Simulation summary

lithium hexafluorotantalate (LiTaF$_{6}$) in Fm$\bar{3}$m, No. 225 by PBEsol (remark: without LO-TO splitting) => highest-frequency Γ mode without LO–TO splitting 699 cm^-1
Hg4Se3S in Amm2 by N12 (remark: without LO-TO splitting) => highest-frequency Γ mode without LO–TO splitting 222 cm^-1
Cd$_{4}$SSe$_{3}$ in Pm, No. 6 by r²SCAN+rVV10 => heat of formation -0.73 eV atom⁻¹
In$_{4}$BP$_{5}$ in I$\bar{4}$m2, No. 119 by r2SCAN => wavenumber of the lowest-lying optical phonon at the Brillouin zone centre (negative if imaginary) 46.70 cm^-1
MgLaNi2Ga2 in C2/m by r2SCAN => cell length a 7.269 angstrom, length of lattice vector b 4.197 angstrom, length of lattice vector c 7.087 angstrom, volumetric mass density 6.452 g/cc, ⟨d$_{NN}$⟩ 2.603 angstrom, avg. distance from La to its 14 NNs 3.384 angstrom
Sc$_{3}$ZnAl$_{3}$Ge$_{2}$ in P$\bar{6}$2m, No. 189 by PBEsol => electrical resistivity at 300 K 42.6 uOhm cm
half-Heusler HfIrSb by SCAN => calculated E$_{g}$ (direct) 1.228 eV
RuCu5 in Cmmm by r²SCAN+rVV10 => volume 11.8 Å³ per atom
YTaN2O in Ima2 by PBEsol => heat of formation -2.02 eV atom⁻¹
Na$_{2}$YScSeS$_{3}$ in Pm, No. 6 by PBEsol => ε(0) 15.5
BaRuAs$_{2}$ in R$\bar{3}$m, No. 166 by HSE06 => heat of formation -0.67 eV atom⁻¹
VCrB$_{2}$ in Amm2, No. 38, under an applied pressure of 10 GPa by PET-OMat-S (machine-learned potential) => wavenumber of the lowest-lying optical phonon at the Brillouin zone centre (negative if imaginary) 295.8 cm^-1
Cd$_{3}$Mg$_{2}$STe$_{4}$ in R3m, No. 160 by PET-OMAD-S (machine-learned potential) (remark: without LO-TO splitting) => highest-frequency Γ mode without LO–TO splitting 351 cm^-1
L10 CoPt by r2SCAN => volume 13.3 Å³ per atom [measured: volume = 13.34 Å³/atom (diffraction)]
Cu$_{2}$CdSnSSe$_{3}$ in Cm, No. 8, +2% uniaxial deformation along [010] by PBEsol (remark: without LO-TO splitting) => highest-frequency Γ mode without LO–TO splitting 305 cm^-1
Pb$_{4}$SnSTe$_{4}$ in R$\bar{3}$m, No. 166 by PBEsol (remark: without LO-TO splitting) => highest-frequency Γ mode without LO–TO splitting 182 cm^-1
scandium oxysulfide (Sc$_{2}$O$_{2}$S) in P$\bar{3}$m1, No. 164, -1.5% uniaxial deformation along [0001] by N12 => total energy per atom referenced to zero strain 1.976 meV per atom, σ$_{uniaxial}$ (tensile > 0) -2.930 GPa
Be$_{3}$CdZn$_{3}$Te$_{7}$ in R3m, No. 160 by HSE06 => calculated bandgap energy 2.27 eV
Sc$_{2}$SeS in P6$_{3}$/mmc, No. 194 by HSE06 => calculated bandgap energy 0.00 eV
FeGa$_{2}$Si in P6$_{3}$/mmc, No. 194 by HSE06 => heat of formation 0.25 eV atom⁻¹
ScInS2 in R-3m by SCAN0 => calculated E$_{g}$ (direct) 3.241 eV
WV$_{2}$S$_{2}$Se$_{4}$ in Cm, No. 8 by MS0 => magnetic moment per atom 0.19 μB per atom
Hf$_{6}$Nb$_{2}$CrIn$_{3}$ in Cmmm, No. 65 by PBEsol => density of electronic states g(E) within roughly 0.4 eV on either side of the Fermi level 0.873 states/eV per atom
CsLiTiF$_{6}$ in P312, No. 149 by r2SCAN => heat of formation -3.52 eV atom⁻¹
Pb$_{6}$Se$_{4}$S in C2, No. 5 by PBEsol => heat of formation -0.40 eV atom⁻¹
NbNi$_{2}$ in Cmcm, No. 63 by BEEF-vdW => density of electronic states g(E) within roughly 0.2 eV on either side of the Fermi level 0.747 states/eV per atom
ScAuAg2 in I4/mmm by rSCAN => heat of formation -0.39 eV atom⁻¹
Hg$_{2}$Zn$_{3}$S$_{2}$Se$_{3}$ in R3m, No. 160 by HSE06 => heat of formation -0.62 eV atom⁻¹
Zr$_{2}$Ni$_{2}$GeSi in P4mm, No. 99 by r²SCAN+rVV10 => density of electronic states g(E) within roughly 0.2 eV on either side of the Fermi level 0.518 states/eV per atom
Li$_{2}$Mg$_{2}$TlGaO$_{6}$ in C2, No. 5, +1.5% equibiaxial strain in (001), other strain components zero by PBEsol => ε(0) 23.4
strontium titanate (SrTiO$_{3}$) in P2$_{1}$/m, No. 11 by PBEsol => mean electronic dielectric constant ε$_{∞}$ 3.594, n$_{avg}$ (long-wavelength limit, mean over directions) 1.896 [measured: SrTiO3 (Pm-3m): refractive index = 2.409 (single crystal, at 589 nm); SrTiO3 (perovskite, Pm-3m): electronic permittivity = 5.2]
BaPdH$_{6}$ in R$\bar{3}$m, No. 166 by PBEsol => wavenumber of the lowest-lying optical phonon at the Brillouin zone centre (negative if imaginary) 81.99 cm^-1, mean electronic dielectric constant ε$_{∞}$ 5.463, n$_{avg}$ (long-wavelength limit, mean over directions) 2.337, birefringence (n$_{e}$ − n$_{o}$) 0.078